{"compound": "palmierite-type Sr3V2O8", "experimental value": "volume = 14.10 Å³/atom (diffraction)", "method": "HSE06 hybrid DFT", "volume [Å³/atom]": 14}
{"compound": "Li2PbGeS3Se", "space_group": "Cm", "method": "DFT (PBEsol)", "mean electron mass [m_e]": 0.36}
{"compound": "NaKSe", "space_group": "Cmme", "system": "in the unit cell of NaAgSe", "method": "WC", "theoretical band gap [eV]": 0.0}
{"compound": "Al2Si2O7", "space_group": "P21/c", "method": "vdW-DF-cx", "remark": "doubtful", "hole mass (harmonic mean over directions) [m_e]": 3.024}
{"compound": "Pt2VS6", "space_group": "C2/m", "system": "in the unit cell of Pt2TaS6", "method": "HSE06 hybrid DFT", "remark": "doubtful", "theoretical band gap [eV]": 0.2}
{"compound": "RbUO3Cl", "space_group": "P21/m", "method": "TM", "theoretical band gap [eV]": 1.9}
{"compound": "TaW2Mo3", "space_group": "I4/mmm", "method": "optB88-vdW", "theoretical band gap [eV]": 0.0}
{"compound": "CsMg3CdSb3", "space_group": "Pmm2", "method": "DFT (PBEsol)", "bulk modulus [GPa]": 24}
{"compound": "TiAu4", "space_group": "I4/m", "system": "+1.5% uniaxial strain along [100]", "method": "EAM (force field)", "volume [Å³/atom]": 17}
{"compound": "Ag3HfCl7", "space_group": "Cm", "method": "AM05", "remark": "doubtful: it includes the strain energy of another functional's geometry", "energy of formation [eV/atom]": -1.0}
{"compound": "PtAg3Cu4", "space_group": "Pmm2", "method": "r2SCAN meta-GGA", "density of states within about 0.2 eV of the Fermi level [states/eV per atom]": 0.229}
{"compound": "Pt8Pb", "space_group": "I4/mmm", "method": "SevenNet-l3i5 (machine-learned potential)", "volume [Å³/atom]": 17}
{"compound": "Zr4PtSi4", "space_group": "C2/m", "method": "SCAN", "density of states within about 0.2 eV of the Fermi level [states/eV per atom]": 0.501}
{"compound": "Ca3Al2P4", "space_group": "C2/c", "method": "r²SCAN0", "theoretical band gap [eV]": 2.8}
{"compound": "Pt2NiAl3", "space_group": "P-4m2", "method": "WC", "volume [Å³/atom]": 17}
{"compound": "In4Al2P3Sb2As", "space_group": "R3", "system": "(10-10) in-plane biaxial strain of -2.25%, no out-of-plane cell relaxation", "method": "PBEsol0", "theoretical smallest direct gap [eV]": 1.188}
{"compound": "H5NCl2", "space_group": "Imm2", "system": "+5.4% shear strain between [010] and [001]", "method": "rev-vdW-DF2", "mean electron mass [m_e]": 0.46}
{"compound": "Pd2CuSn", "space_group": "P4/mmm", "system": "at 6 GPa", "method": "r2SCAN meta-GGA", "density of states within about 0.2 eV of the Fermi level [states/eV per atom]": 0.372, "mean Fermi velocity [10⁵ m/s]": 7.333}
{"compound": "W2Co3Ag3", "space_group": "Amm2", "method": "r2SCAN meta-GGA", "lattice constant a [Å]": 4.316, "lattice constant b [Å]": 5.346, "lattice constant c [Å]": 10.02, "density [g/cm³]": 12.47, "mean distance to the nearest neighbour [Å]": 2.467, "shortest distance from Ag to its first shell of neighbours [Å]": 2.615}
{"compound": "MoSn2S4Se2", "space_group": "P-3m1", "method": "vdW-DF-cx", "density of states within about 0.2 eV of the Fermi level [states/eV per atom]": 0.300}
{"compound": "TaMnPd6", "space_group": "P-6m2", "method": "DFT (PBEsol)", "net moment [μB/atom]": 0.5}
{"compound": "KLiZn3O4", "space_group": "Cm", "system": "(001) plane strained biaxially by +0.5%", "method": "DFT (PBEsol)", "theoretical band gap [eV]": 1.6}
{"compound": "Ta2W3", "space_group": "R-3m", "method": "HSE06 hybrid DFT", "remark": "doubtful: it includes the strain energy of another functional's geometry", "energy of formation [eV/atom]": -0.1}
{"compound": "cubic Ba2BiTaO6", "space_group": "Fm-3m", "method": "TPSS", "energy of formation [eV/atom]": -2.6}
{"compound": "MgCu2ZnO4", "space_group": "Pmm2", "system": "ordered, space group Pmm2, 100% unlike pairs", "method": "DFT (PBEsol)", "density of states within about 0.4 eV of the Fermi level [states/eV per atom]": 0.317}
{"compound": "Ba2AgCu4Sb3", "space_group": "P-4m2", "method": "DFT (PBEsol)", "volume [Å³/atom]": 22}
{"compound": "beta-PbO", "space_group": "Pbcm", "system": "+0.8% uniaxial strain along [001]", "experimental value": "unstrained PbO (P4/nmm): smallest direct gap = 2.84 eV (300 K, optical absorption)", "method": "HSE06+D3", "theoretical smallest direct gap [eV]": 3.450, "energy relative to the unstrained cell [meV/atom]": 0.258, "uniaxial stress, positive in tension [GPa]": 0.649}
{"compound": "CsK5P2", "space_group": "P3m1", "system": "on the lattice of RbK5P2", "method": "HSE06 hybrid DFT", "mean electron mass [m_e]": 0.20}
{"compound": "C6H6S6", "space_group": "P21/c", "system": "+2.4% [010] uniaxial strain, lateral dimensions fixed", "method": "HSE06+D3", "remark": "doubtful: a control may not isolate what it is meant to, or may not be quite as described", "theoretical band gap [eV]": 3.6}
{"compound": "KZnInCl6", "space_group": "P312", "method": "r2SCAN meta-GGA", "elastic constant C13 [GPa]": 14.00, "elastic constant C33 [GPa]": 18.43, "elastic constant C44 [GPa]": 8.99, "Poisson's ratio (Hill average)": 0.312, "longitudinal speed of sound in a polycrystal [km/s]": 3.373, "transverse speed of sound in a polycrystal [km/s]": 1.763}
{"compound": "Ba5Bi2OSe", "space_group": "P4/mmm", "system": "in the unit cell of Ba5Bi2OTe", "method": "r2SCAN meta-GGA", "mean electron mass [m_e]": 0.27}
{"compound": "SnGe3Te4", "space_group": "Pmmm", "method": "mBEEF", "theoretical band gap [eV]": 0.0}